compound & space group & system & measured & theory & remark & result \\
\hline
F3NaZn & No. 161 & - & F3NaZn (Pnma): volume 11.72 Å³/atom (293 K, diffraction) & DFT-LDA & - & volume 11.3 A^3/atom \\
AgO3P & No. 148 & with the lattice vectors of AgVO3 & - & revTPSS & - & theoretical band gap 0.28 eV \\
PtNi2CuCo4 & P4mm & - & - & DFT (PBEsol) & - & elastic stiffness constant C33 278.9 GPa; elastic stiffness constant C44 151.7 GPa; maximum spin magnetic moment on a single atom 1.733 μ_B; longitudinal wave speed cL in a polycrystal 5.742 km/s; aggregate shear-wave velocity VS 3.108 km/s; Debye characteristic temperature from elastic data 460.6 K \\
1T-NbS2 & P-3m1 & +2.4% uniaxial strain along [1-100] & - & GFN1-xTB (tight binding) & - & volume 15.5 A^3/atom \\
F6SbTl & No. 166 & initial space group C2/m & - & DD-RSH-CAM & - & theoretical band gap 8.26 eV \\
BrI3K2Pt & No. 38 & - & - & DFT-LDA & - & lowest Γ-point phonon frequency excluding acoustic modes (imaginary reported as negative) 35.49 cm-1 \\
Eu2H6Mn & No. 164 & with the lattice vectors of Eu2MgH6 & - & r2SCAN meta-GGA & - & density of states N(E) averaged over approximately EF ± 0.2 eV 0.354 states/eV per atom; spin polarization around the Fermi energy 4.91 %; maximum spin magnetic moment on a single atom 6.589 μ_B \\
Cu2NbO6V & No. 146 & uniaxial strain ∥ [0001]: -3% & - & rev-vdW-DF2 & doubtful & CBM effective mass 2.66 m₀ \\
Cu2TeY2 & No. 187 & - & - & PET-OMat-S (machine-learned potential) & - & bulk modulus B0 68 GPa \\
AsB2Ga2In2Sb5 & No. 25 & at a pressure of 1.5 GPa & - & r2SCAN meta-GGA & - & a-axis lattice constant 4.094 Å; unit-cell edge length b 12.33 Å; lattice parameter c 5.975 Å; ρ 5.915 g cm⁻³; mean nearest-neighbour distance 2.407 Å; shortest bond length from Ga to its first coordination sphere 2.417 Å \\
AgGeSm & No. 36 & - & - & DFT (PBEsol) & - & density of states N(E) averaged over approximately EF ± 0.4 eV 2.652 states/eV per atom; maximum spin magnetic moment on a single atom 5.537 μ_B \\
Pt3Se8Ta & No. 12 & - & - & HSE06+D3(BJ) & - & volume 20.3 A^3/atom \\
Mn2Rh3Sb & No. 164 & - & - & mBEEF & - & magnetic moment per atom 1.66 μ_B/atom \\
NbS & No. 187 & - & - & HSEsol & - & density of states N(E) averaged over approximately EF ± 0.2 eV 0.496 states/eV per atom; mean magnitude of the group velocity on the Fermi surface 6.974 10⁵ m/s \\
Al4InPSb4 & No. 82 & at a pressure of 1 GPa & - & r2SCAN meta-GGA & - & directionally averaged hole effective mass (harmonic mean) 0.246 m₀; Hill-averaged shear modulus GH 33.54 GPa; Hill Young's modulus EH 85.49 GPa; elastic stiffness constant C11 101.0 GPa; elastic stiffness constant C12 40.58 GPa \\
TlPbGeO3F & P-6m2 & - & - & HSE06 hybrid DFT & - & E_f -1.29 eV atom⁻¹ \\